Li2RhGe (F-43m, No. 216) by DFT (PBE) => atomic volume 13.2 Å^3/atom
RbNbB2O6 (Pmn21, No. 31) by r2SCAN meta-GGA => atomic volume 14.1 Å^3/atom; vs observed: RbNbB2O6 (Pc): volume = 13.71 Å³/atom (diffraction)
orthorhombic Li2NiO2 by r2SCAN+rVV10 => magnetic moment per atom 0.00 μ_B/atom
GaNbO4 (P2/c, No. 13) by HSEsol => formation energy per atom -2.50 eV/atom
Zr2OCl (P-3m1, No. 164) by r2SCAN+rVV10 => magnetic moment per atom 0.08 μ_B/atom
GaAsO3 (P21, No. 4) by r2SCAN+rVV10 => theoretical energy band gap 4.02 eV
Cr3Re2C3 (P-6m2) by r2SCAN meta-GGA => bulk modulus B 303 GPa
CsCo3O6 (C2) by r2SCAN+U => maximum atomic magnetic moment μ_max 1.05 μ_B, magnetisation μ0M 0.00 T, energy advantage of parallel spin alignment over the best alternative arrangement -19 meV per magnetic atom